At the DFT (r2SCAN) level, B2 MnPd (No. 221) (remark: not the ground state) shows a magnetic moment per atom of 2.28 μ_B/atom.
According to DFT (r2SCAN), GdSnC (No. 129) (at the lattice parameters of GdSnO) has a magnetic moment per atom of 2.27 μ_B/atom.
According to PBEsol+SOC, YTiBr2Cl4 (P1) has a magnetic moment per atom of 0.12 μ_B/atom.
At the HSE06+SOC level, FrOsF6 (No. 166) shows a magnetic moment per atom of 0.36 μ_B/atom.
At the hybrid DFT (HSE06) level, Mn2CdZnO4 (No. 121) (at the lattice parameters of Mg2CdZnO4) shows a magnetic moment per atom of 1.25 μ_B/atom.
According to DFT-LDA, Ru2Cu (P-6m2) has a magnetic moment per atom of 0.00 μ_B/atom.
At the hybrid DFT (HSE06) level, LaMn2Ge2N (No. 65) (ε_biax = -1% in the (001) plane) shows a magnetic moment per atom of 0.00 μ_B/atom.
According to HISS, Rh3NiGa2 (No. 65) has a magnetic moment per atom of 0.32 μ_B/atom.
At the BLYP level, ScTiCo4Al2 (P4/mmm) shows a magnetic moment per atom of 0.11 μ_B/atom.
According to hybrid DFT (HSE06), MgCoGa (I4mm) has a magnetic moment per atom of 0.51 μ_B/atom.
According to DFT (PBEsol), RhNi7 (No. 225) has a magnetic moment per atom of 0.66 μ_B/atom.
According to DFT (r2SCAN), CrN (I4/mmm) has a magnetic moment per atom of 0.00 μ_B/atom.
At the DFT (PBEsol) level, Co2Al2PbSi (No. 74) shows a magnetic moment per atom of 0.16 μ_B/atom.
At the DFT (PBEsol) level, Cs2BaMnBr6 (No. 164) (at the lattice parameters of Cs2SrMnBr6) shows a magnetic moment per atom of 0.50 μ_B/atom.
At the DFT (r2SCAN) level, CePdGa6 (No. 123) shows a magnetic moment per atom of 0.13 μ_B/atom. Experimentally, it has a saturation moment per atom of 0.1375 μB (layered tetragonal, single crystal, in a saturating field, 2 K, SQUID magnetization).
According to DFT (PBEsol), SrMoF6 (I4/m) has a magnetic moment per atom of 0.25 μ_B/atom.
At the DFT-LDA level, Pd6FeCoAg4 (I4/mmm) (remark: not the ground state) shows a magnetic moment per atom of 0.50 μ_B/atom.
According to vdW-DF-cx, corundum V2O3 (R-3c) (-1% biaxial strain in the (10-10) plane) has a magnetic moment per atom of 0.42 μ_B/atom.
According to AM05, ThCr2Si2-type LaCo2P2 (I4/mmm) has a magnetic moment per atom of 0.19 μ_B/atom. Measurements on it find a saturation moment per atom of 0.16 μB.
According to rev-vdW-DF2, Sc2TiCu3 (No. 65) (at the lattice parameters of Sc2TiPd3) has a magnetic moment per atom of 0.16 μ_B/atom.
At the DFT-LDA level, LiRuF6 (No. 149) (ε_biax = +1.2% in the (0001) plane) shows a magnetic moment per atom of 0.38 μ_B/atom.
At the DFT (PBEsol) level, ordered FeGa0.5Al0.5 (No. 139) shows a magnetic moment per atom of 0.33 μ_B/atom.
At the HSEsol level, chi-WCo3 shows a magnetic moment per atom of 0.62 μ_B/atom.
According to DFT (r2SCAN), MnFe2Al3 (No. 123) has a magnetic moment per atom of 0.61 μ_B/atom.
At the DFT (r2SCAN) level, FeWF6 (No. 225) shows a magnetic moment per atom of 0.25 μ_B/atom.
According to PBEsol+SOC, HfV2PtS8 (No. 12) has a magnetic moment per atom of 0.16 μ_B/atom.
According to PBE0, BaSrFeTaO6 (No. 216) (remark: not the ground state) has a magnetic moment per atom of 0.50 μ_B/atom.
According to DFT (PBEsol), η-trimanganese dinitride (ε_biax = -1.5% in the (001) plane) has a magnetic moment per atom of 0.00 μ_B/atom.
At the DFT (r2SCAN) level, Sc2IrCo (No. 225) shows a magnetic moment per atom of 0.11 μ_B/atom.
At the DFT (PBEsol) level, TiCo2Pt (No. 123) (ε_biax = -1.5% in the (001) plane) (remark: doubtful: the cell isn't fully relaxed) shows a magnetic moment per atom of 0.00 μ_B/atom.
At the DFT (r2SCAN) level, MgMn4Se2Te3 (No. 119) shows a magnetic moment per atom of 2.00 μ_B/atom.
At the r2SCAN+rVV10 level, W3Fe (No. 65) shows a magnetic moment per atom of 0.58 μ_B/atom.